Task: estimate the PET-OMAD-S (machine-learned potential) result for TaV2W2Mo [Amm2] (remark: without LO-TO splitting).
Answer: ω_max(Γ) 291 1/cm

Q: What does r2SCAN give for InGa3AlAs5 [Imm2] (remark: without LO-TO splitting)?
A: The ω_max(Γ) is 377 1/cm.

Task: estimate the r2SCAN result for B6 Hf2 Sc1 [P6/mmm, No. 191] (remark: without LO-TO splitting).
Answer: ω_max(Γ) 829 1/cm

Task: estimate the HSE06 result for Ga2 Pb1 S2 Se2 [Cccm, No. 66] (remark: without LO-TO splitting).
Answer: ω_max(Γ) 380 1/cm

Q: What does PBEsol give for Ruddlesden–Popper Sr3Ti2O7 (sheared by +2.25% between the [100] and [001] axes) (remark: without LO-TO splitting)?
A: The ω_max(Γ) is 682 1/cm.

Task: estimate the PBEsol result for Al1 I4 Li1 [I-4, No. 82] (remark: without LO-TO splitting).
Answer: ω_max(Γ) 334 1/cm

Q: What does HSE06 give for Nb3Au2 [I4/mmm] (-1.2% biaxial strain in the (001) plane) (remark: without LO-TO splitting)?
A: The ω_max(Γ) is 257 1/cm.

Q: What does PBEsol give for ordered Cd0.75Hg0.25S0.5Se0.5 [R3m, No. 160] (remark: without LO-TO splitting)?
A: The ω_max(Γ) is 277 1/cm.

Task: estimate the PET-OMat-S (machine-learned potential) result for TaPd2Al [P4/mmm] (+2% biaxial strain in the (001) plane, other dimensions held) (remark: without LO-TO splitting).
Answer: ω_max(Γ) 257 1/cm

When Cs2AgBiCl6 (Fm-3m) is measured, the highest zone-centre phonon is 280 cm⁻¹ (single crystal, Raman spectroscopy at 532 nm).
Task: estimate the PBEsol result for Cs2AgBiCl6 double perovskite [Fm-3m] (remark: without LO-TO splitting).
Answer: ω_max(Γ) 274 1/cm

Q: What does r2SCAN give for KTlSeS [Ima2] (+2.25% uniaxial strain along [010]) (remark: without LO-TO splitting)?
A: The ω_max(Γ) is 271 1/cm.

Task: estimate the SevenNet-0 (machine-learned potential) result for Ge1 Pt1 Ti1 [P-6m2, No. 187] (remark: without LO-TO splitting).
Answer: ω_max(Γ) 189 1/cm

Q: What does PBEsol give for ordered Mg0.2Zn0.8Se0.2Te0.8 [R3m, No. 160] (under 4 GPa) (remark: without LO-TO splitting)?
A: The ω_max(Γ) is 325 1/cm.

Task: estimate the SevenNet-l3i5 (machine-learned potential) result for ordered Mg0.4Zn0.6Se0.8Te0.2 [R3m, No. 160] (uniaxially strained by -2.4% along [1-100]) (remark: without LO-TO splitting).
Answer: ω_max(Γ) 300 1/cm

Task: estimate the PBEsol result for Mg2Sc6N [Fm-3m] (remark: without LO-TO splitting).
Answer: ω_max(Γ) 415 1/cm

Q: What does HSE06 give for Cr1 N3 Sc2 [I4/mmm, No. 139] (in the Sc2TiN3 lattice) (remark: without LO-TO splitting)?
A: The ω_max(Γ) is 656 1/cm.

Q: What does PBEsol give for Cu3Au-type Pt3In (uniaxially strained by +2.25% along [111]) (remark: without LO-TO splitting)?
A: The ω_max(Γ) is 186 1/cm.

Q: What does PBEsol give for VCu5 [Cmmm] (remark: not the ground state; without LO-TO splitting)?
A: The ω_max(Γ) is 263 1/cm.

Task: estimate the PET-OMat-S (machine-learned potential) result for Ge1 Ir1 Pd1 Si1 [Pmn21, No. 31] (remark: without LO-TO splitting).
Answer: ω_max(Γ) 378 1/cm

Task: estimate the MACE-MPA-0 (machine-learned potential) result for Al1 Nb1 O6 Sr2 [P4/mmm, No. 123] (remark: without LO-TO splitting).
Answer: ω_max(Γ) 695 1/cm

Q: What does r2SCAN give for Cu2 S4 Si1 Sr1 [I-42m, No. 121] ((001)-plane biaxial strain: +3.6%) (remark: without LO-TO splitting)?
A: The ω_max(Γ) is 507 1/cm.

Task: estimate the PBEsol result for Cd1 Li1 Na1 O4 Ti1 [I-4, No. 82] ((001)-plane biaxial strain: -1.5%) (remark: without LO-TO splitting).
Answer: ω_max(Γ) 726 1/cm

Task: estimate the MACE-MPA-0 (machine-learned potential) result for ordered Mg0.6Zn0.4O [C2/m, No. 12] ((010)-plane biaxial strain: -1.5%) (remark: without LO-TO splitting).
Answer: ω_max(Γ) 536 1/cm

Task: estimate the PET-OMat-S (machine-learned potential) result for Al3 Pd2 Y1 [P6/mmm, No. 191] (remark: without LO-TO splitting).
Answer: ω_max(Γ) 437 1/cm

Q: What does PET-OMat-S (machine-learned potential) give for Co1 Fe1 Mo1 Pb1 [F-43m, No. 216] (remark: without LO-TO splitting)?
A: The ω_max(Γ) is 178 1/cm.

Task: estimate the PBEsol result for WMoO4 [Imm2] (remark: without LO-TO splitting).
Answer: ω_max(Γ) 804 1/cm

Q: What does PBEsol give for Ag1 N1 Ti2 Zr1 [P4/mmm, No. 123] (uniaxially strained by +2% along [110]) (remark: without LO-TO splitting)?
A: The ω_max(Γ) is 618 1/cm.

Task: estimate the r2SCAN result for Ac1 Ag2 B1 S4 [I222, No. 23] (uniaxially strained by -1.2% along [100]) (remark: without LO-TO splitting).
Answer: ω_max(Γ) 620 1/cm

Task: estimate the EAM (force field) result for Pt1 Ta5 [Cmmm, No. 65] (remark: without LO-TO splitting).
Answer: ω_max(Γ) 159 1/cm

Task: estimate the PBEsol result for Ir1 Ti7 [Pm-3, No. 200] (remark: without LO-TO splitting).
Answer: ω_max(Γ) 298 1/cm

Q: What does HSEsol give for As1 Ga1 N2 Sb2 [P3m1, No. 156] (remark: without LO-TO splitting)?
A: The ω_max(Γ) is 557 1/cm.

Q: What does PBEsol give for Se1 Te2 Zn3 [P63mc, No. 186] (remark: without LO-TO splitting)?
A: The ω_max(Γ) is 229 1/cm.